Calculated properties

| formula | space group | case | method | remark | result | lab value |
|---|---|---|---|---|---|---|
| Mn6Hg2CN | P4/mmm | - | PBE | - | lattice constant a 4.028 Å; lattice constant c 8.093 Å; density 9.570 g/cm³; mean distance to the nearest neighbour 2.180 Å | - |
| PtPdTe4 | C2/m | - | PBEsol | - | lattice constant a 12.37 Å; lattice constant b 4.038 Å; lattice constant c 7.000 Å; density 9.339 g/cm³; mean distance to the nearest neighbour 2.692 Å; β of the conventional cell 124.4 ° | - |
| CuZnO2 | P-4m2 | - | LDA | - | lattice constant a 3.172 Å; lattice constant c 8.782 Å; density 6.048 g/cm³; mean distance to the nearest neighbour 1.923 Å; shortest distance from O to its first shell of neighbours 1.899 Å; longest distance from O to its first shell of neighbours 1.950 Å | - |
| Ge4SSe3 | Pmc2_1 | -3% axial strain in the [100] direction | rev-vdW-DF2 | - | lattice constant a 7.444 Å; lattice constant b 4.503 Å; lattice constant c 10.89 Å; density 5.091 g/cm³; mean distance to the nearest neighbour 2.515 Å; shortest distance from Se to its first shell of neighbours 2.568 Å | - |
| ScTaB2 | Pmn2_1 | -1.5% axial strain in the [010] direction | PBEsol | - | lattice constant a 3.143 Å; lattice constant b 6.334 Å; lattice constant c 4.721 Å; density 8.745 g/cm³; mean distance to the nearest neighbour 2.137 Å; shortest distance from Ta to its first shell of neighbours 2.370 Å | - |
| RuCo3Si4 | R3 | +0.5% axial strain in the [1-100] direction | PBEsol | - | lattice constant a 6.341 Å; lattice constant c 7.786 Å; density 7.194 g/cm³; mean distance to the nearest neighbour 2.307 Å; shortest distance from Ru to its first shell of neighbours 2.363 Å; longest distance from Ru to its first shell of neighbours 2.796 Å | - |
| Ge3Si2C | Cm | - | PBEsol | - | lattice constant a 10.39 Å; lattice constant b 3.627 Å; lattice constant c 12.09 Å; density 4.175 g/cm³; mean distance to the nearest neighbour 2.120 Å; β of the conventional cell 92.69 ° | - |
| Ga3As2Sb | P3m1 | - | PBEsol | - | lattice constant a 4.116 Å; lattice constant c 10.09 Å; density 5.395 g/cm³; mean distance to the nearest neighbour 2.481 Å | - |
| CrFeCuIn | P4mm | at 4 GPa | PBEsol | not the ground state | lattice constant a 3.094 Å; lattice constant c 5.689 Å; density 8.729 g/cm³; mean distance to the nearest neighbour 2.523 Å; shortest distance from Cu to its first shell of neighbours 2.501 Å; longest distance from Cu to its first shell of neighbours 3.094 Å | - |
| MgCu3O4 | Cm | pressurized to 5 GPa | PBEsol | - | lattice constant a 11.75 Å; lattice constant b 3.154 Å; lattice constant c 5.344 Å; density 5.286 g/cm³; mean distance to the nearest neighbour 1.905 Å; mean distance from the Cu site to its 4 nearest neighbours 1.922 Å | - |
| wurtzite BP | - | - | PBE | - | lattice constant a 3.198 Å; lattice constant c 5.303 Å; density 2.954 g/cm³; mean distance to the nearest neighbour 1.963 Å | BP (cubic, F-43m): density = 2.97 g/cm³ |
| Sm2FeB4 | Ibam | - | PBE | - | lattice constant a 7.903 Å; lattice constant b 10.82 Å; lattice constant c 5.216 Å | - |
| ScAlO3 | C2/m | -2.25% biaxial strain in the (001) plane | PBE | - | lattice constant a 10.78 Å; lattice constant b 2.957 Å; lattice constant c 6.686 Å; density 3.849 g/cm³; mean distance to the nearest neighbour 1.912 Å; shortest distance from Al to its first shell of neighbours 1.795 Å | unstrained ScAlO3 (perovskite, Pnma): density = 4.28 g/cm³ |
| InGa2AlP4 | P-4m2 | +4.5% axial strain in the [001] direction | PBEsol | - | lattice constant a 3.868 Å; lattice constant c 11.65 Å; density 3.861 g/cm³; mean distance to the nearest neighbour 2.401 Å; shortest distance from Ga to its first shell of neighbours 2.376 Å; longest distance from Ga to its first shell of neighbours 2.389 Å | - |
| ZnGeO2 | Cmc2_1 | - | rev-vdW-DF2 | - | lattice constant a 4.299 Å; lattice constant b 4.757 Å; lattice constant c 9.316 Å; density 5.927 g/cm³; mean distance to the nearest neighbour 1.910 Å; shortest distance from Ge to its first shell of neighbours 1.858 Å | - |
| SnF2Br2 | Cmmm | -1.2% biaxial strain in the (010) plane | r²SCAN+D3(BJ) | - | lattice constant a 4.128 Å; lattice constant b 15.87 Å; lattice constant c 4.125 Å; density 3.892 g/cm³; mean distance to the nearest neighbour 2.215 Å; shortest distance from Sn to its first shell of neighbours 2.062 Å | - |
| WMoN2 | P3m1 | - | PBE | - | lattice constant a 2.858 Å; lattice constant c 11.51 Å; density 12.55 g/cm³; mean distance to the nearest neighbour 2.163 Å; shortest distance from N to its first shell of neighbours 2.137 Å; longest distance from N to its first shell of neighbours 2.255 Å | - |
| Zr2N2S | P-3m1 | +1.2% biaxial strain in the (11-20) plane | PBEsol | - | lattice constant a 3.618 Å; lattice constant c 6.447 Å; density 5.573 g/cm³; mean distance to the nearest neighbour 2.259 Å; shortest distance from N to its first shell of neighbours 2.121 Å; longest distance from N to its first shell of neighbours 2.182 Å | unstrained Zr2N2S (P-3m1): a = 3.605, c = 6.412 Å (diffraction) |
| Er4Mn3Sn8 | Pmm2 | - | PBE | - | lattice constant a 4.349 Å; lattice constant b 4.352 Å; lattice constant c 19.18 Å | - |
| W2SeTe3 | Imm2 | Imm2-ordered, unlike-pair fraction 36% | rev-vdW-DF2 | - | lattice constant a 3.475 Å; lattice constant b 28.01 Å; lattice constant c 6.007 Å; density 9.423 g/cm³; mean distance to the nearest neighbour 2.674 Å | - |
| PdPBr | P2_12_12_1 | (100) in-plane biaxial strain of -0.5% | PBE | - | lattice constant a 5.791 Å; lattice constant b 6.695 Å; lattice constant c 6.715 Å; density 5.544 g/cm³; mean distance to the nearest neighbour 2.330 Å; shortest distance from Pd to its first shell of neighbours 2.320 Å | - |
| HfPdNi | Pnma | pressurized to 10 GPa | PBE | - | lattice constant a 6.310 Å; lattice constant b 3.562 Å; lattice constant c 8.007 Å; density 12.68 g/cm³; mean distance to the nearest neighbour 2.519 Å; mean distance from the Ni site to its 9 nearest neighbours 2.600 Å | - |
| Sr2TiSnO6 | I4/m | - | PBE | - | lattice constant a 5.650 Å; lattice constant c 8.105 Å; density 5.620 g/cm³; mean distance to the nearest neighbour 2.117 Å | - |
| MoNi2Si6 | P-3m1 | pressurized to 5 GPa | PBE | - | lattice constant a 3.718 Å; lattice constant c 10.37 Å; density 5.107 g/cm³; mean distance to the nearest neighbour 2.331 Å; mean distance from the Ni site to its 8 nearest neighbours 2.321 Å | - |